Au3Sn (#59)
functional: DFT-PBEsol
cell volume per atom: 19 Å³/atom

Mg2ZnN2 (#139), under an applied pressure of 16 GPa
functional: PET-OMat-S (machine-learned potential)
cell volume per atom: 11 Å³/atom

Pt3Te2 (#155)
functional: DFT (LDA)
cell volume per atom: 21 Å³/atom

LaNi4Sn (Cmmm)
functional: vdW-DF3-opt1
cell volume per atom: 16 Å³/atom

kesterite CdAg2SnS4
functional: PET-OMat-S (machine-learned potential)
cell volume per atom: 25 Å³/atom

ordered Mg0.5Hg0.5S (#166), under an applied pressure of 2 GPa
functional: hybrid DFT (HSE06)
cell volume per atom: 23 Å³/atom

VIrRhZn (#44)
functional: hybrid DFT (HSE06)
cell volume per atom: 13 Å³/atom

RbNbS2 (P-6m2)
functional: MACE-MPA-0+D3(BJ) (machine-learned potential)
cell volume per atom: 21 Å³/atom

Hf2ZnGa (#38)
functional: DFT-PBEsol
cell volume per atom: 18 Å³/atom

In2AlSb3 (#156)
functional: DFT (LDA)
cell volume per atom: 32 Å³/atom

AuLaO2 (R-3m)
functional: optB88-vdW
cell volume per atom: 20 Å³/atom

Mo4SnPb3O16 (#146)
functional: PET-OMAD-S (machine-learned potential)
cell volume per atom: 16 Å³/atom

MgZn4SeTe4 (#44)
functional: DFT-PBEsol
cell volume per atom: 28 Å³/atom

SrCa5Se6 (C2/m)
functional: hybrid DFT (HSE06)
cell volume per atom: 27 Å³/atom

CaSb2O6 (#12)
functional: DFT (r2SCAN)
cell volume per atom: 14 Å³/atom
experiment: CaSb2O6 (P-31m): volume 13.27 Å³/atom (294 K, diffraction)

BaSrMgIn (#216)
functional: DFT (r2SCAN)
cell volume per atom: 37 Å³/atom

ScTe (#194), (0001)-plane biaxial strain: +1.6%
functional: hybrid DFT (HSE06)
cell volume per atom: 25 Å³/atom
experiment: unstrained ScTe (P63/mmc): volume 24.71 Å³/atom (293 K, diffraction)

Ga5As4Bi (#44)
functional: DFT (r2SCAN)
cell volume per atom: 24 Å³/atom

TiRh7 (#225), (001)-plane biaxial strain: +1%
functional: DFT-PBEsol
cell volume per atom: 14 Å³/atom

Y4PAsBi2 (#10)
functional: BEEF-vdW
cell volume per atom: 28 Å³/atom

1T-SnS2
functional: rVV10
cell volume per atom: 24 Å³/atom

Nb2S (#129), +1% [110] uniaxial strain
functional: rev-vdW-DF2
cell volume per atom: 17 Å³/atom

MgCN2 (#166)
functional: DFT (r2SCAN)
cell volume per atom: 11 Å³/atom

Ca4PCl5 (#12)
functional: MACE-MPA-0 (machine-learned potential)
cell volume per atom: 29 Å³/atom

Mg2ZnS3 (#9)
functional: PET-OMat-S (machine-learned potential)
cell volume per atom: 22 Å³/atom

HfZr5C3N3 (P3m1)
functional: DFT-PBEsol
cell volume per atom: 12 Å³/atom

ordered Ga0.75Al0.25P (#115)
functional: DFT-PBEsol
cell volume per atom: 20 Å³/atom

Cs2AgBr (#123)
functional: SevenNet-l3i5 (machine-learned potential)
cell volume per atom: 44 Å³/atom

Hf4NbWAl6 (#12)
functional: MS-PBEl
cell volume per atom: 18 Å³/atom

InAl2NP2 (#119)
functional: DFT-PBEsol
cell volume per atom: 18 Å³/atom

TaNb6Pd (#200)
functional: hybrid DFT (HSE06)
cell volume per atom: 18 Å³/atom

Zr2TaB6 (#191)
functional: DFT-PBEsol
cell volume per atom: 10 Å³/atom